DFT results

Compound  Symmetry  Case  Method  Remark  Result  measured
ZnHf₂N  P6₃/mmc, hexagonal  (101̄1) slab  DFT-r2SCAN  -  surface energy σ 1.76 J m⁻²  -
SnHfCu₂  P6₃/mmc, hexagonal  (101̄3) slab  DFT-r2SCAN  -  surface energy σ 1.46 J m⁻²  -
Mg₃Ca  Fm3̄m, cubic  -  DFT-r2SCAN  -  shear modulus 19 GPa; E 48 GPa  -
Na₂GeS₃  P2₁/c, monoclinic  -  DFT-r2SCAN  -  computed bandgap 3.05 eV  -
Hf₂ThN₄  Pnma, orthorhombic  -  DFT-r2SCAN  -  computed bandgap 0.60 eV  -
wurtzite cadmium selenide  P6₃mc, hexagonal  -  the study of doping limits (r²SCAN, against HSE06's band edges)  -  n-type doping limit below the CBM -0.97 eV; lowest Fermi level attainable by p-type doping, referenced to the VBM -0.23 eV  -
Ba2Mg2MnF10  C2/m  -  r²SCAN+U  -  D_calc 4.57 g/cc; energy above the convex hull of competing phases -1 meV atom⁻¹  -
Ag2BeGeS4  I-4  -  r²SCAN+rVV10  -  formation energy of the most stable exchange antisite pair 1.11 eV  -
brookite titania  Pbca, orthorhombic  -  DFT-HSE06  without LO-TO splitting  highest phonon wavenumber at q = 0 (without LO–TO splitting) 881 cm^-1  TiO2 (rutile, P42/mnm): highest zone-centre phonon = 826 cm⁻¹ (Raman)
ullmannite-type IrSbS  -  -  HSE06 with spin-orbit coupling where it matters, averaged at 300 K, over all directions  -  avg. mh* at the HSE06 level 0.45 m₀  -
hexagonal RuZrAs  -  (202̄1) slab  r²SCAN+rVV10  -  WF 4.04 eV  -
Ga₄HgAs₄S  Cm, monoclinic  -  DFT-HSE06  -  computed Eg (direct) 1.19 eV  -
Cu₃PdLa₄  Pm, monoclinic  -  DFT (LDA)  -  magnetic moment per atom 0.00 Bohr magnetons per atom  -
A15 Nb₃Si  Pm3̄n, cubic  beryllium in an interstitial position  DFT (LDA)  -  Eb of one added Be atom -1.96 eV; V(host + one Be atom) − V(host) 12.1 Å³; change in the cell's net magnetic moment due to a single beryllium interstitial 0.00 μB  -
SnCuNd₃Se₇  P6₃, hexagonal  -  DFT-HSE06  -  formation energy from the elements -1.52 eV atom⁻¹  -
BaSiF₆ (barium silicofluoride)  R3̄m, rhombohedral  -  DFT-HSE06  -  average volume per atom 13.3 Å3/atom  volume = 13.08 Å³/atom (diffraction)